DFT results

Q: What does r2SCAN give for AlLiC (space group F4̄3m)?
A: The calculated bandgap energy is 1.18 eV.

Q: What does r2SCAN give for CdCs₂GeI₆ (space group R3m)?
A: The calculated bandgap energy is 0.99 eV.

Q: What does DD-r²SCANH with spin-orbit coupling give for TiHfPb₂O₆ (space group P4mm)?
A: The calculated bandgap energy is 3.70 eV.

Q: What does HSE06 give for HgAg₂SiS₄ (space group I4̄2m)?
A: The calculated bandgap energy is 1.53 eV.

Task: estimate the r²SCAN+D3 result for YOBr (space group Cmcm).
Answer: calculated bandgap energy 5.14 eV

Task: estimate the HSE06 result for SrIBr (strontium bromide iodide) (space group P6̄2m).
Answer: calculated bandgap energy 4.60 eV
Experiment gives SrIBr (Pnma) an optical gap of 5.7 eV (78 K).

Task: estimate the r2SCAN result for LaIrH6 (space group F-43m).
Answer: calculated bandgap energy 3.47 eV

Task: estimate the HSE06 result for NbAg₂KSe₄ (space group Ama2).
Answer: calculated bandgap energy 2.14 eV

Task: estimate the r2SCAN result for Mn₂Cs₃O₈ (space group R3̄m).
Answer: calculated bandgap energy 0.00 eV

Task: estimate the HSE06 result for Fe₂BaS₃ (space group Cmcm).
Answer: calculated bandgap energy 2.11 eV
Measurements on it find a band gap of 0.16 eV (Arrhenius fit of resistivity).

Q: What does r²SCAN+rVV10 give for Cd₂Cs₄TeSe₃ (space group Cm)?
A: The calculated bandgap energy is 2.44 eV.

Q: What does HSE06 give for Rb₂CsAs (space group Fm3̄m)?
A: The calculated bandgap energy is 1.28 eV.

Q: What does r2SCAN give for Lu4Y2MgNi2 (space group Immm)?
A: The calculated bandgap energy is 0.00 eV.

Task: estimate the HSE06 result for hexagonal barium titanium selenide.
Answer: calculated bandgap energy 0.00 eV
In the lab, it shows a band gap of 0.2 eV (polarised FTIR transmission).

Task: estimate the HSE06 result for Bi₂Ca₂Ra (space group Pnma).
Answer: calculated bandgap energy 1.22 eV

Task: estimate the r2SCAN result for ScPtAl (space group P-62m).
Answer: calculated bandgap energy 0.00 eV

Q: What does r2SCAN give for CuNa₃C₄ (space group R3̄m)?
A: The calculated bandgap energy is 2.76 eV.

Q: What does HSE06 give for AuScSi (space group P6̄m2)?
A: The calculated bandgap energy is 0.00 eV.

Q: What does HSE06 give for Ac3Te2I5 (space group P21/m)?
A: The calculated bandgap energy is 2.07 eV.

Task: estimate the HSE06 result for AgCs₂F₅ (space group P4/mmm).
Answer: calculated bandgap energy 0.00 eV

Task: estimate the HSE06 result for LaOS (space group Cmce).
Answer: calculated bandgap energy 2.49 eV
As measured, it has a band gap of 2.56 eV (powder, diffuse reflectance).

Task: estimate the HSE06 result for LiZnP (lithium zinc phosphide) (space group P6₃mc).
Answer: calculated bandgap energy 1.98 eV
Experimentally, LiZnP (F-43m) has a band gap of 2.12 eV (95 K).

Q: What does DD-r²SCANH with spin-orbit coupling give for Li4AgI5 (space group I-4)?
A: The calculated bandgap energy is 5.59 eV.

Q: What does r2SCAN give for Cs₂S (cesium sulfide) (space group Pbca)?
A: The calculated bandgap energy is 2.48 eV.